Computed values

When MnCo (Pmma) (+0.5% biaxial strain in the (001) plane) is calculated with mBEEF, the atomic volume is 10 Å^3/atom.
We ran HSE06 hybrid DFT on TaGa (Cmcm) and found that its average DOS within approximately ±0.2 eV of the Fermi level is 0.179 states/eV per atom and its mean carrier speed at the Fermi energy is 5.500 10⁵ m/s.
When TaCu (Cmcm) (on the lattice of TaIr) is calculated with HSE06 hybrid DFT, the calculated band gap Eg is 0.0 eV.
We ran r2SCAN meta-GGA on RbSc2Cl7 (Cmmm) (remark: without LO-TO splitting) and found that its highest phonon wavenumber at q = 0 (without LO–TO splitting) is 302 cm^-1.
We ran r2SCAN+rVV10 on FeCu2Ga4 (I4/mmm) (using the FeCu2Al4 cell parameters) and found that its spin polarisation near the Fermi level is -27.15 % and its largest atomic spin magnetic moment is 1.770 Bohr magnetons.
We ran r2SCAN meta-GGA on SrCdF4 (I41/a) (using the SrZnF4 cell parameters) (remark: without LO-TO splitting) and found that its highest phonon wavenumber at q = 0 (without LO–TO splitting) is 397 cm^-1.
When Ga3As2Sb (P3m1) is calculated with SCAN, the calculated band gap Eg is 0.0 eV.
We ran HSE12s on CuIn3P2S2 (P-4m2) and found that its lowest optical-branch frequency at the BZ center (negative for an imaginary mode) is 59.82 cm^-1.
We ran r2SCAN+D3(BJ)-ATM on In4BP5 (R3m) (on the lattice of Ga4BP5) and found that its average DOS within approximately ±0.2 eV of the Fermi level is 0.023 states/eV per atom.
We ran DFT (PBEsol) on TiNbMo2O6 (R3) (remark: doubtful) and found that its lowest optical-branch frequency at the BZ center (negative for an imaginary mode) is 87.76 cm^-1.
Experimentally, ZnTe (F-43m) has a volume of 28.22 Å³/atom (diffraction). When ZnTe (P63/mmc) is calculated with SevenNet-l3i5 (machine-learned potential), the atomic volume is 24 Å^3/atom.
We ran AM05 on Zr3HfCN3 (P4mm) (remark: doubtful: it includes the strain energy of another functional's geometry) and found that its enthalpy of formation is -1.6 eV atom⁻¹.